DFT results

DFT (r2SCAN) run on Sc5MgBi3 [No. 193] finished: magnetic moment = 0.47 μB/atom
DFT (r2SCAN) run on La2PtSi2 [C2/m] finished: magnetic moment = 0.05 μB/atom
DFT (r2SCAN) run on Hf2FeCu [Fm-3m] finished: magnetic moment = 0.09 μB/atom
DFT (r2SCAN) run on Ba2Sr6Ca [No. 12] finished: magnetic moment = 0.06 μB/atom
DFT (r2SCAN) run on scheelite-type europium(II) tungstate finished: magnetic moment = 1.17 μB/atom
DFT (r2SCAN) run on MnFeAl2 [No. 47] finished: magnetic moment = 0.00 μB/atom [measured: MnFeAl2 (alloy, Pm-3m): saturation moment per atom 0.4725 μB (5 K, vibrating sample magnetometry)]
DFT (r2SCAN) run on Zr2CrZn16 [No. 160] finished: magnetic moment = 0.23 μB/atom
r²SCAN+U run on CrNpO4(OH)2 [No. 2] finished: magnetic moment = 0.30 μB/atom
r²SCAN+rVV10 run on K3La2NpS6 [No. 12] finished: magnetic moment = 0.00 μB/atom
DFT (r2SCAN) run on CuPtTaO6 [No. 102] finished: magnetic moment = 0.00 μB/atom
r²SCAN+U+rVV10 run on Rb2CrBrCl3 [Aea2] finished: magnetic moment = 0.57 μB/atom
DFT (r2SCAN) run on Ti6CuAl [No. 187] finished: magnetic moment = 0.00 μB/atom
r²SCAN+U run on kröhnkite-type Na2Mn(SO4)2·2H2O finished: magnetic moment = 0.00 μB/atom
r²SCAN+rVV10 run on CsPdNpSe3 [No. 63] finished: magnetic moment = 0.40 μB/atom
DFT (r2SCAN) run on CoGa [No. 12] finished: magnetic moment = 0.00 μB/atom
r²SCAN+rVV10 run on Cs2CaNb6Cl18 [No. 148] finished: magnetic moment = 0.00 μB/atom